Computed values

## Ni$_2$SeS (P$\bar{6}$m2), +3% uniaxial strain along [1-100], other dimensions held
vdW-DF-cx results
density of states within about 0.2 eV of the Fermi level: 0.679 states/eV per atom
mean Fermi velocity: 3.507 10⁵ m/s

## VMnCsF$_6$ (Imma)
PBE+U results
volume: 17.6 Å³ per atom

## Sr2PdO3 (Immm), +3.6% biaxial strain in the (001) plane
DFT-r2SCAN results
volume: 16.0 Å³ per atom
expt.: unstrained Sr2PdO3 (Immm): volume = 15.05 Å³/atom (diffraction)

## InAlBN3 (P3m1)
AM05 results
mean electron mass: 0.26 electron masses